{"compound": "CoMnTiGe", "space_group": "No. 216", "method": "DFT-HSE06", "calculated bandgap [eV]": 1.22}
{"compound": "CuY2Se", "space_group": "No. 63", "system": "(100) surface plane, film thickness 7.7 Å", "method": "DFT-HSE06", "calculated bandgap [eV]": 0.00}
{"compound": "barium zirconate", "space_group": "No. 167", "method": "DFT-HSE06", "calculated bandgap [eV]": 4.74, "lab value": "BaZrO3 (Pm-3m): band gap 5.02 eV (powder, diffuse reflectance)"}
{"compound": "VPd2", "space_group": "C2/m", "method": "DFT-HSE06", "calculated bandgap [eV]": 0.00}
{"compound": "gallium dibromide", "system": "slab cut parallel to the (001) plane, thickness of about 10 Å, with substitution of the outermost Br by I", "method": "DFT-HSE06", "calculated bandgap [eV]": 3.50}
{"compound": "SnNiMn", "space_group": "No. 216", "system": "(110) surface plane, film thickness 6.1 Å", "method": "DFT-HSE06", "calculated bandgap [eV]": 0.00}
{"compound": "HfZrSnS2Te3Se", "space_group": "Cm", "method": "DFT (LDA)", "calculated bandgap [eV]": 0.00}
{"compound": "Fe5C2", "space_group": "C2/c", "system": "(001) surface, 7.3 Å film", "method": "PBEsol+DMFT", "calculated bandgap [eV]": 0.00}
{"compound": "tantalum diarsenide", "system": "slab cut parallel to the (101) plane, thickness of about 10 Å, with substitution of the outermost As by P", "method": "DFT-HSE06", "calculated bandgap [eV]": 0.00}
{"compound": "InCoTi2", "space_group": "No. 12", "system": "(100) surface plane, film thickness 6.2 Å", "method": "HSEsol", "calculated bandgap [eV]": 0.00}
{"compound": "Pt2Ti", "system": "slab cut parallel to the (010) plane, thickness of about 8 Å, with substitution of the outermost Pt by Ag", "method": "v2-sregTM", "calculated bandgap [eV]": 0.00}
{"compound": "Ru2WV3", "space_group": "No. 65", "method": "HSEsol", "calculated bandgap [eV]": 0.00}
{"compound": "AuV8", "space_group": "No. 139", "system": "(100) surface plane, film thickness 13.3 Å", "method": "DFT-PBEsol", "calculated bandgap [eV]": 0.00}
{"compound": "titanium monoselenide", "space_group": "No. 187", "system": "(11-20) surface plane, film thickness 8.4 Å", "method": "HISS", "calculated bandgap [eV]": 0.00}
{"compound": "rock-salt strontium polonide", "system": "(001) surface plane, film thickness 16.9 Å", "method": "DFT-HSE06", "calculated bandgap [eV]": 2.38}
{"compound": "ZnIr2Cr", "space_group": "No. 123", "system": "(110) surface plane, film thickness 7.7 Å", "method": "DFT-HSE06", "calculated bandgap [eV]": 0.00}